DFT results

Hf5NbCN5 (P3m1) / optB86b-vdW (remark: doubtful: it includes the strain energy of another functional's geometry) / enthalpy of formation -1.72 eV/atom
AlBN2 (Pmc21), uniaxially strained by +3% along [100], zero transverse strain / GGA-PBEsol (remark: without LO-TO splitting) / highest optical phonon frequency at Γ 997 cm^-1
omeiite (OsAs2) / GGA-PBE / theoretical Eg^dir 0.910 eV
Eu3FeO (Pm-3m), -3% (110) biaxial strain / GGA-PBEsol / largest on-site spin moment 6.641 μB
pyrochlore AgTaO3, -2.4% (110) biaxial strain / r²SCAN / volume 13.8 Å³ per atom [experiment: unstrained AgTaO3 (R3c): volume 12.10 Å³/atom (diffraction)]
NiZnSe2 (R-3m), -0.8% (0001) biaxial strain / r²SCAN / volume 16.8 Å³ per atom
CoPdSbAs (Pmm2), +2.4% biaxial strain in the (001) plane, other dimensions held / LAK (remark: doubtful: the k-mesh, or the interpolation on it, may be too coarse) / density of electronic states g(E) within roughly 0.2 eV on either side of the Fermi level 0.574 states/eV per atom
TaZrC2 (R-3m) / rev-vdW-DF2 / volume 11.9 Å³ per atom
K3Bi (Fm-3m), 2 GPa / GGA-PBE / theoretical band-gap energy 0.52 eV
Ba2TiSnO6 (P4/mmm) / GGA-PBE (remark: doubtful) / mh* (harmonic average over directions) 1.139 mₑ
39R-SiC (R3m), uniaxially strained by +2.25% along [0001], zero transverse strain / Tersoff (force field) / E_strained − E_unstrained 8.621 meV atom⁻¹ / σ_uniaxial (tensile > 0) 11.66 GPa
SnO, atomically thin sheet, +0.5% uniaxial strain along the shortest lattice vector / GGA-PBEsol / electron affinity χ 2.53 eV
B4NPAs2 (R3m) / GGA-PBE / theoretical band-gap energy 0.00 eV
In2GaN3 (I4/mmm) / GW (G0W0@PBE) / theoretical Eg^dir 1.487 eV
BeGa (P-6m2), 8 GPa / PBE+D3(BJ) / volume 11.8 Å³ per atom
CuGeSeTe (P4/mmm) / GGA-PBEsol / volume 20.5 Å³ per atom
HfSiC2 (R3m), 9 GPa / GW (G0W0@PBE) / theoretical band-gap energy 1.60 eV
Ge2MnS4, sheet / rev-vdW-DF2 / largest on-site spin moment 2.713 μB
SrMgFeH6 (F-43m) / HSE / theoretical band-gap energy 3.96 eV
ZrSSe (P3m1), -1.2% [11-20] uniaxial strain / optB88-vdW (remark: without LO-TO splitting) / highest optical phonon frequency at Γ 310 cm^-1
TaNb4N5 (Amm2), +1.5% (001) biaxial strain / PET-OMat-S (machine-learned potential) / volume 11.3 Å³ per atom
Fe3Co3Zn2C2 (P4mm), +1% (001) biaxial strain / GGA-PBEsol / net magnetization 0.52 μB/atom
WMoTe4, atomically thin sheet, strained +2.4% along both in-plane axes / revTPSS / electron affinity χ 3.96 eV
SiZrO4 (P-4m2) / SevenNet-0 (machine-learned potential) / enthalpy of formation -2.54 eV/atom [experiment: SiZrO4 (phase not stated): formation enthalpy -2033.4 kJ/mol (298 K)]
Hg2Nb2O7 (Fd-3m) / MACE-MPA-0 (machine-learned potential) (remark: without LO-TO splitting) / highest optical phonon frequency at Γ 810 cm^-1
AgCuZrS3 (Cmcm), on the lattice of KCuZrS3 / GGA-PBE / mean distance to the closest neighbouring atom 2.416 Å / avg. NN distance at the Ag site (13 neighbors) 3.515 Å
Co5Pt3Ni2 (P4/mmm) / EAM (force field) / lowest zone-center optical phonon frequency (negative if imaginary) 47.39 cm^-1
Ca2BiVO6 (I4/m) / GGA-PBE / mass density 5.423 g/cc / mean distance to the closest neighbouring atom 2.047 Å / lattice constant a 5.681 Å / lattice constant c 8.274 Å / avg. NN distance at the Bi site (6 neighbors) 2.304 Å
CoPd (P4/mmm), +2% biaxial strain in the (001) plane / vdW-DF / density of electronic states g(E) within roughly 0.2 eV on either side of the Fermi level 1.400 states/eV per atom / average electron speed at the Fermi level 2.913 10⁵ m/s / spin polarisation near the Fermi level -82.38 % / largest on-site spin moment 1.875 μB [experiment: unstrained CoPd (alloy, Fm-3m): ordered moment 2 μB (for Co, neutron diffuse scattering)]
CuPt (P-6m2) / r²SCAN (remark: doubtful) / density of electronic states g(E) within roughly 0.2 eV on either side of the Fermi level 0.386 states/eV per atom
KNi2F7 (Cmmm) / PBE+U / enthalpy of formation -2.09 eV/atom
Ca2MgPbGe2 (P-4m2), +1.2% (110) biaxial strain / MACE-MPA-0 (machine-learned potential) / E_strained − E_unstrained 1.914 meV atom⁻¹ / average in-plane normal stress (+ tensile, − compressive) 0.880 GPa